compound & space group & case & functional & remark & result & experimental value \\
\hline
monoclinic GeSi₂ & Cm, no. 8 & [001] axis strained uniaxially by -0.75% & GFN1-xTB (tight binding) & - & directionally averaged hole effective mass (harmonic mean) 0.274 m_0; energy difference ΔE with respect to the unstrained lattice 0.372 meV per atom; uniaxial stress (tension positive) -0.684 GPa & - \\
MnPtTe2 & Pmma & +1% uniaxial strain along [100] & DFT-r2SCAN & doubtful: it relaxed to a cell whose proportions differ from the given one's by over 8% & volume 23 Å³ per atom & - \\
cubic germanium(IV) bromide & P4̄3m, no. 215 & +3% (001) biaxial strain & r2SCAN+D3(BJ) & - & volume 38 Å³ per atom & unstrained GeBr4 (P21/c): volume 34.68 Å³/atom (93 K, diffraction) \\
orthorhombic In₂Sc₂YN₅ & Immm, no. 71 & +0.8% (001) biaxial strain & DFT-PBE & - & unit cell dimension a 3.328 Å; b-axis length 4.745 Å; unit-cell parameter c 16.40 Å; density 6.136 g/cm3; average nearest-neighbor distance 2.300 Å; d_min(N–first shell) 2.241 Å & - \\
ZrMoCN & R3m & - & PET-OMAD-S (machine-learned potential) & - & bulk modulus 259 GPa & - \\
rhombohedral Pd₄Y₃ & R3̄, no. 148 & - & DFT-r2SCAN & - & calculated VBM–CBM gap 0.0 eV & - \\
orthorhombic WNbCsO₆ & Imma, no. 74 & - & DFT-PBEsol & - & unit cell dimension a 7.318 Å; b-axis length 7.376 Å; unit-cell parameter c 10.42 Å; density 5.973 g/cm3; average nearest-neighbor distance 2.064 Å; d_min(Cs–first shell) 3.210 Å & - \\
alpha-LiAlO2 & R-3m & - & HSE06+D3(BJ) & - & calculated VBM–CBM gap 8.0 eV & - \\
La2ScTaO7 & Cmmm & on the lattice of La2LuTaO7 & RPBE & - & directionally averaged hole effective mass (harmonic mean) 1.469 m_0 & - \\
monoclinic Ti₂P₂As₃Br₃ & Cm, no. 8 & - & PBE+D3(BJ) & - & average distance from the Br site to the atoms in its nearest-neighbour shell 2.811 Å & - \\
rhombohedral TiFe₂BaO₆ & R3, no. 146 & - & revPBE & - & maximum spin magnetic moment on a single atom 3.664 μ_B & - \\
SnPbGe2 & P-4m2 & +1.5% uniaxial strain along [100] & DFT-PBEsol & - & DOS near E_F (about ±0.2 eV) 0.142 states/eV per atom & - \\
cubic BiTiBaNaO₆ & F4̄3m, no. 216 & pressure: 12 GPa & DFT-PBE & doubtful & directionally averaged hole effective mass (harmonic mean) 1.287 m_0 & - \\
orthorhombic Mo₂WTaSi₈ & Cmm2, no. 35 & pressure: 1.5 GPa & DFT-PBE & - & volume 14 Å³ per atom & - \\
Ge3Si & P63mc & -1.6% biaxial strain in the (0001) plane & MACE-MPA-0 (machine-learned potential) & - & lowest ω_opt(Γ) (< 0 if imaginary) 57.67 cm⁻¹ & - \\
HgZnSSe & P3m1 & -3% biaxial strain in the (0001) plane & Stillinger-Weber (force field) & - & volume 23 Å³ per atom & - \\
cubic SnSrSe₂ & Fd3̄m, no. 227 & - & DFT-PBE & - & density 5.040 g/cm3; average nearest-neighbor distance 3.097 Å; unit cell dimension a 12.43 Å & - \\
orthorhombic Cr₃WO₈ & Cmmm, no. 65 & -0.8% (001) biaxial strain & DFT-PBE & - & magnetization M 0.7 μ_B/atom & - \\
tetragonal IrLaGe₃ & I4mm, no. 107 & +1% (001) biaxial strain & DFT-PBEsol & - & volume 20 Å³ per atom & - \\
fluorite-type lead(II) fluoride & - & - & DFT-PBE & - & total (electronic + ionic) dielectric constant 33 & static permittivity 29.3 (cubic, temperature doubtful, printed as about 20 K) \\
trigonal AlPbGeH & P3m1, no. 156 & - & DFT-r2SCAN & doubtful: it includes the strain energy of another functional's geometry & formation energy 0.2 eV per atom & - \\
tetragonal Fe₂Ba₃O₅Se & P4/mmm, no. 123 & using the Ba₃Fe₂O₅Te cell parameters & DFT-PBEsol & - & magnetization M 0.8 μ_B/atom & - \\
monoclinic VTiHf₂O₈ & Cm, no. 8 & -1% (100) biaxial strain & SevenNet-0 (machine-learned potential) & - & volume 13 Å³ per atom & - \\
SnSO5 & Pnma & - & DFT-PBE & - & volume 16 Å³ per atom & - \\
monoclinic ordered Hf₀.₅Zr₀.₅O₂ & C2/m, no. 12 & - & DFT-PBE & - & effective mass of electrons 2.78 m_0 & - \\
cubic Laves phase V₂Hf & - & - & PET-MAD-S 1.6 (machine-learned potential) & without LO-TO splitting & highest Γ-point phonon frequency 140 cm⁻¹ & - \\
cubic strontium hexaboride & Pm3̄m, no. 221 & uniaxial ε_[110] = -2.4%, ε_⊥ = 0 & PET-OMAD-S (machine-learned potential) & - & lowest ω_opt(Γ) (< 0 if imaginary) 205.5 cm⁻¹ & - \\
trigonal AlSc₂N₃ & P3̄m1, no. 164 & [0001] axis strained uniaxially by +2.4% & DFT-PBEsol & - & effective mass of electrons 0.31 m_0 & - \\
SnWO5 & Pmn21 & - & DFT-PBE & - & directionally averaged hole effective mass (harmonic mean) 2.388 m_0 & - \\
Mn3Ge & Pm-3m & - & PET-OMat-S (machine-learned potential) & - & relative energy vs. the P63/mmc polymorph -39.07 meV per atom & - \\
Co4HfZrSi4 & C2/m & -2% uniaxial strain along [100] & DFT-PBEsol & - & unit cell dimension a 10.06 Å; b-axis length 3.729 Å; unit-cell parameter c 7.429 Å; density 7.870 g/cm3; average nearest-neighbor distance 2.338 Å; d_min(Co–first shell) 2.208 Å & - \\
orthorhombic PtSi & Pnma & - & r2SCAN+rVV10 & - & calculated VBM–CBM gap 0.0 eV & band gap 0 eV (B31, a metal, no gap) \\